Calculated properties

As measured, AgI (F-43m) has a band gap of 2.8 eV (zincblende). AgI (F-43m) was studied in GGA-PBE, where its theoretical maximum gap around the Fermi energy equals 1.343 eV and its theoretical occupied-unoccupied gap equals 1.343 eV.
The (11-20) surface of CaMn2P2 (P-3m1) (3.7 Å film) was studied in r²SCAN, where its total magnetic moment per atom equals 1.40 μB per atom.
Within GGA-PBE, gamma''-FeN(110) (film 10.5 angstroms in thickness) is found to have a mean nearest-neighbor separation of 1.799 Å, a separation of the film's two opposite outermost atomic planes of 9.106 Å and a minimum atomic pair distance r_min of 1.741 Å.
Within r²SCAN, Al2NP(11-20) (P3m1) (film 7.0 angstroms in thickness) is found to have an electron affinity of 3.51 eV.
GaAl2P3(010) (Cc) (film 17.5 angstroms in thickness) was studied in PBE+D3(BJ), where its electron affinity equals 4.44 eV.
The (110) surface of zinc-blende AlP (F-43m) (7.7 Å film) was studied in MACE-MPA-0 (machine-learned potential), where its E_surf equals 0.83 J/m².
Within r²SCAN, a two-dimensional structure of stage-2 LiC12 (1 ML) (remark: doubtful: it includes the strain energy of another functional's geometry) is found to have a cleaving energy of 0.13 J/m².
Within GGA-PBE, Cr replacing Nb (Cr_Nb) in TiNbCo4 (F-43m) (site fraction 1/4) (remark: doubtful) is found to have a net spin magnetic moment per cell of 7.638 μ_B.
Within GFN1-xTB (tight binding), ordered Al0.25Ga0.75As0.5P0.5 (Cmm2) is found to have a volume per atom of 22.7 Å3/atom.
Within GGA-PBE, In3SbP2 (I-4m2) is found to have a volume per atom of 29.6 Å3/atom.
Within HSE06@PBE, vacancy-ordered double perovskite Rb2PtCl6 is found to have a theoretical energy band gap of 3.25 eV.
Within GGA-PBE, the (010) surface of NbVAs4 (Cm) (5.0 Å film) is found to have an E_surf of 1.48 J/m².
Within GGA-PBEsol, ordered W0.5Mo0.5(010) (Imma) (film 6.7 angstroms in thickness) is found to have a work function of 4.84 eV.
Experimentally, TiAl2 (Cmmm) has a = 3.959, b = 12.094 Å (diffraction, on the paper's own axes). Experimentally, TiAl2 (I41/amd) has a density of 3.512 g/cm³ (X-ray density). Within GGA-PBEsol, h-TiAl2 is found to have a unit-cell edge length a of 3.902 Å, a unit-cell edge length b of 12.05 Å, a lattice constant c of 3.971 Å, a crystal density of 3.621 g/cm3, a mean nearest-neighbor separation of 2.711 Å and a minimum atomic pair distance r_min of 2.697 Å.
Within GGA-PBE, CuMnAs(100) (P4/nmm) (film 7.1 angstroms in thickness) (remark: not the ground state) is found to have a DOS near E_F (about ±0.2 eV) of 0.625 states/eV per atom, a near-E_F spin polarization of -9.41 % and a maximum atom-resolved spin moment of 3.175 μ_B.
Within optB88-vdW, LiScS2(11-20) (R-3m) (film 7.4 angstroms in thickness) is found to have an ionization energy of 5.55 eV.